Simulation summary

formula	symmetry	case	experiment	method	remark	result
PtCuAl3 intermetallic	P-3m1, No. 164	Pb_Al (next to 6 Al, 1 Cu and 4 Pt), 1/18 substitution	-	optB86b-vdW	-	density of states within about 0.4 eV of the Fermi energy 0.234 states/eV per atom
TaWMoAsP2	Cm, No. 8	-	-	LDA	-	mass per unit volume 11.02 g/cm³; ⟨d_NN⟩ 2.471 Å; a 6.505 Å; lattice parameter b 6.507 Å; c lattice constant 8.663 Å; lattice parameter β (conventional cell) 100.8 deg
LiAgBa2F6 (lithium silver barium fluoride)	Fm-3m, No. 225	-	-	PW91	-	m_e* 0.51 mₑ
hexagonal-diamond Ge(10-10)	P63/mmc, No. 194	H-terminated 13.9 Å slab	-	PBEsol	-	electron affinity (EA) 3.77 eV
SnSi2 (tin silicide)	C2/m, No. 12	As_Sn (next to 1 Si and 3 Sn), 8.33% As doping	-	LDA	-	density of states within about 0.4 eV of the Fermi energy 0.170 states/eV per atom
Fe2Ni intermetallic	I4/mmm, No. 139	(110) slab, t_film = 5.2 Å	-	PBEsol	-	net spin moment 2.06 μB per atom
LuGa3 intermetallic	Pm-3m, No. 221	-	a = 4.19 Å (cubic AuCu3-type, powder X-ray diffraction)	r2SCAN	-	a 4.170 Å; mass per unit volume 8.795 g/cm³; ⟨d_NN⟩ 2.949 Å; minimum nearest-neighbour distance 2.949 Å
Ca2NH	P-3m1	C substituting for N, 1 in 9	-	RPBE+D3	-	calculated largest energy gap near the Fermi level 0.719 eV; calculated E_LUMO − E_HOMO 0.417 eV
Mg2ZnO3 (magnesium zinc oxide)	Immm, No. 71	(001) slab, t_film = 18.2 Å	-	r2SCAN	-	VBM depth below vacuum 4.57 eV
ScAlO3	R3c	-	-	PBEsol	doubtful: it includes the strain energy of another functional's geometry	formation energy from the elements -3.30 eV/atom
Ta3NbO10 (tantalum niobium oxide)	Cm, No. 8	N_O (site 4 of 8), 5% N doping	-	HSE06@PBE	doubtful	calculated largest energy gap near the Fermi level 2.175 eV
As4S3Se3	Cm, No. 8	-	-	PBEsol+D3(BJ)	doubtful	m_e* 0.16 mₑ
SrRuO3 (strontium ruthenium oxide)	Cmcm, No. 63	Va_O^× (4-fold site), 30 atoms per supercell	-	LDA	-	density of states within about 0.4 eV of the Fermi energy 0.635 states/eV per atom
HfZrO4 (hafnium zirconium oxide)	P21/c, No. 14	(010) slab, t_film = 7.3 Å	-	LDA	-	VBM depth below vacuum 7.62 eV
SnZnS2 (tin zinc sulfide)	-	freestanding sheet	-	WC	doubtful	VBM depth below vacuum 6.08 eV
Ga4N3P	P3m1, No. 156	Va_Ga^× (site 2 of 4), 32-atom supercell, elemental reference states	-	PET-OMat-S (machine-learned potential)	-	formation energy E_f 0.78 eV
HfN	P63/mmc	neutral N vacancy, under +1% of biaxial strain in the (0001) plane, 36-atom cell	-	PBEsol	-	average outward movement of the atoms coordinating the defect site 0.029 Å; greatest distance moved by any host atom 0.085 Å
GeSb2Se2Te2	R3m, No. 160	-	-	LDA	-	second-order elastic constant C33 55.00 GPa; second-order elastic constant C44 35.59 GPa; Hill-averaged Poisson ratio 0.240
Ta2Br5Cl3	Cm, No. 8	Li_i^×, 30 atoms per supercell	-	PBE+D3(BJ)	-	net magnetic moment of the simulation cell (spin only) 0.927 μ_B; highest spin magnetic moment among all atomic sites 0.122 μ_B
r-BN	R3m	sheet, 3 layers	BN (cubic, F-43m): electron affinity = -0.3 eV	HSE06@PBE	doubtful	electron affinity (EA) 0.84 eV
In7P2As5	R3m, No. 160	-	-	r2SCAN	-	formation energy from the elements -0.38 eV/atom
In4NSb3	P-4m2	Cd substituting for In (next to 2 N), 25% Cd	-	SCAN	-	density of states within about 0.4 eV of the Fermi energy 0.207 states/eV per atom
SrCuP (strontium copper phosphide)	P63/mmc, No. 194	-	-	PBEsol	-	density of states within about 0.4 eV of the Fermi energy 0.151 states/eV per atom
ZrPtSi2 (zirconium platinum silicide)	Pmn21, No. 31	(010) slab, t_film = 11.5 Å	-	PBEsol	-	⟨d_NN⟩ 2.505 Å; distance between the top and bottom atomic planes of the slab 10.20 Å; minimum nearest-neighbour distance 2.369 Å